{"formula": "CaPd4O8", "sg": "R-3m", "case": "+3% biaxial strain in the (0001) plane, other dimensions held", "xc": "BEEF-vdW", "remark": "doubtful: the average over energy may be far from the value at the Fermi level itself, and can even change the other way", "near-Fermi-level density of states (DOS, window half-width ≈ 0.4 eV) [states/eV per atom]": 0.720}
{"formula": "InS (indium(II) sulfide)", "sg": "No. 58", "case": "+1.12% [010]/[100] shear strain", "experiment": "unstrained InS (orthorhombic, Pnnm): smallest direct gap = 2.58 eV (single crystal, 10 K, optical absorption)", "xc": "DFT (PBEsol)", "calculated direct gap Eg,dir [eV]": 1.474}
{"formula": "Ti3O", "sg": "R32", "xc": "MACE-MPA-0 (machine-learned potential)", "formation energy from the elements [eV/atom]": -1.4}
{"formula": "NaCoCl3 (sodium cobalt chloride)", "sg": "No. 36", "xc": "r2SCAN+D3(BJ)", "calculated band gap Eg [eV]": 1.6}
{"formula": "IrCuO4 (iridium copper oxide)", "sg": "No. 65", "xc": "r2SCAN meta-GGA", "net magnetization [μB/atom]": 0.2}
{"formula": "HgWO4 (mercuric tungstate)", "sg": "No. 88", "xc": "HSE06 hybrid DFT", "calculated band gap Eg [eV]": 3.5}
{"formula": "Zr-Nb-Mo compound Zr2NbMo3", "sg": "No. 166", "xc": "PET-MAD-S 1.6 (machine-learned potential)", "lowest ω_opt(Γ) (< 0 if imaginary) [1/cm]": 145.6}
{"formula": "Nb-Cu compound NbCu7", "sg": "No. 225", "xc": "SCAN", "remark": "doubtful: it includes the strain energy of another functional's geometry", "formation energy from the elements [eV/atom]": 0.2}
{"formula": "Mn-Fe compound MnFe4", "sg": "No. 12", "case": "under biaxial strain of +2.4% in the (001) plane", "xc": "r2SCAN meta-GGA", "near-Fermi-level density of states (DOS, window half-width ≈ 0.2 eV) [states/eV per atom]": 0.824, "spin polarization around the Fermi energy [%]": -37.13, "maximum spin magnetic moment on a single atom [μ_B]": 3.226}
{"formula": "Hf3GeO8", "sg": "No. 121", "xc": "HSE06 hybrid DFT", "calculated direct gap Eg,dir [eV]": 6.571, "G_VRH [GPa]": 49.54, "Hill-averaged Young's modulus [GPa]": 138.6, "stiffness matrix element C11 [GPa]": 395.5, "stiffness matrix element C12 [GPa]": 225.7, "stiffness matrix element C13 [GPa]": 121.2}
{"formula": "Al4InP4As", "sg": "No. 44", "xc": "SOGGA11", "calculated direct gap Eg,dir [eV]": 0.856}
{"formula": "CuSnSb", "sg": "F-43m", "xc": "DFT-LDA", "atomic volume [Å³ per atom]": 22}
{"formula": "InYAl2N4", "sg": "P3m1", "case": "+3% biaxial strain in the (0001) plane, other dimensions held", "xc": "DFT (PBEsol)", "remark": "doubtful", "static dielectric constant κ": 13}
{"formula": "Ni5AlSe2 (nickel aluminum selenide)", "sg": "No. 139", "xc": "TASK", "near-Fermi-level density of states (DOS, window half-width ≈ 0.2 eV) [states/eV per atom]": 0.534}
{"formula": "Nb4Ge3 (niobium germanide)", "sg": "No. 139", "case": "using the Nb4Sn3 cell parameters", "xc": "DFT (PBEsol)", "near-Fermi-level density of states (DOS, window half-width ≈ 0.2 eV) [states/eV per atom]": 0.713}
{"formula": "Co2Si (dicobalt silicide)", "sg": "No. 225", "xc": "HSE06 hybrid DFT", "near-Fermi-level density of states (DOS, window half-width ≈ 0.2 eV) [states/eV per atom]": 0.627, "spin polarization around the Fermi energy [%]": -31.38, "maximum spin magnetic moment on a single atom [μ_B]": 0.324}
{"formula": "TiP4 (titanium phosphide)", "sg": "No. 65", "xc": "HSE06+D3(BJ)", "bulk modulus B [GPa]": 128}
{"formula": "K2TaAlO6 (potassium tantalum aluminum oxide)", "sg": "No. 225", "case": "-4.5% [001] uniaxial strain, lateral dimensions fixed", "xc": "HSE06 hybrid DFT", "near-Fermi-level density of states (DOS, window half-width ≈ 0.2 eV) [states/eV per atom]": 0.421, "elastic strain energy [meV atom⁻¹]": 26.47, "longitudinal stress in uniaxial tension (+) or compression (−) [GPa]": -17.46}
{"formula": "BaPbO2 (barium lead oxide)", "sg": "No. 123", "xc": "r2SCAN+rVV10", "effective mass of electrons [m_0]": 0.20}
{"formula": "Hf6AlGaN2 (hafnium aluminum gallium nitride)", "sg": "No. 38", "case": "+1.6% [001] uniaxial strain, lateral dimensions fixed", "xc": "r2SCAN meta-GGA", "mean nearest-neighbour (NN) spacing [Å]": 2.360, "shortest Hf–X distance (X in the first shell) [Å]": 2.242, "d_max from Hf to its first coordination shell [Å]": 2.265}
{"formula": "MnAu2In", "sg": "Pmmm", "xc": "HSE06 hybrid DFT", "calculated band gap Eg [eV]": 0.0}
{"formula": "CoPt3Ni2Si3", "sg": "Imm2", "case": "+0.5% uniaxial strain along [001]", "xc": "HISS", "atomic volume [Å³ per atom]": 13}
{"formula": "Ir-Ni compound Ir5Ni", "sg": "No. 38", "xc": "MACE-MPA-0 (machine-learned potential)", "bulk modulus B [GPa]": 343}
{"formula": "AlZnCo2Rh2Ti2", "sg": "No. 115", "case": "ordered, space group P-4m2, 100% unlike pairs", "xc": "MS-B86bl", "calculated band gap Eg [eV]": 0.0}
{"formula": "Ti3InN (titanium indium nitride)", "sg": "No. 221", "xc": "PBEsol+DMFT", "largest screened d-shell local moment in the paramagnetic phase [μ_B]": 0.272, "maximum short-time (τ = 0) d-shell moment [μ_B]": 1.623, "quasiparticle mass enhancement": 1.340}
{"formula": "TiCoSi (titanium cobalt silicide)", "sg": "No. 216", "xc": "DFT-LDA", "near-Fermi-level density of states (DOS, window half-width ≈ 0.2 eV) [states/eV per atom]": 1.898, "mean carrier speed at the Fermi energy [10⁵ m/s]": 1.487}
{"formula": "W-Al compound WAl2", "sg": "No. 139", "xc": "HSE06 hybrid DFT", "remark": "doubtful: it includes the strain energy of another functional's geometry", "formation energy from the elements [eV/atom]": 0.1}
{"formula": "TiNiSi-type PtTiGe", "xc": "DFT (PBEsol)", "remark": "without LO-TO splitting", "maximum zone-center phonon frequency (no LO-TO splitting) [1/cm]": 305}
{"formula": "Ca2Ni4AgP3 (calcium nickel silver phosphide)", "sg": "No. 115", "xc": "DFT (PBEsol)", "G_VRH [GPa]": 38.32, "Hill-averaged Young's modulus [GPa]": 104.6, "stiffness matrix element C11 [GPa]": 191.1, "stiffness matrix element C12 [GPa]": 71.09, "stiffness matrix element C13 [GPa]": 116.1, "stiffness matrix element C33 [GPa]": 184.6}
{"formula": "SnO2 (tin(IV) oxide)", "sg": "No. 227", "experiment": "SnO2 (cassiterite, P42/mnm): density = 6.99 g/cm³ (pure material)", "xc": "r2SCAN meta-GGA", "unit-cell parameter a [Å]": 8.944, "ρ [g/cm³]": 5.596, "mean nearest-neighbour (NN) spacing [Å]": 2.100, "shortest Sn–X distance (X in the first shell) [Å]": 2.100, "d_max from Sn to its first coordination shell [Å]": 2.100}
{"formula": "Pb2ScBiO6 (lead scandium bismuth oxide)", "sg": "No. 225", "xc": "TM", "effective mass of electrons [m_0]": 0.41}
{"formula": "Au-Cu-Sn compound Au2CuSn4", "sg": "No. 166", "case": "using the Au2AgSn4 cell parameters", "xc": "PET-OMAD-S (machine-learned potential)", "bulk modulus B [GPa]": 57}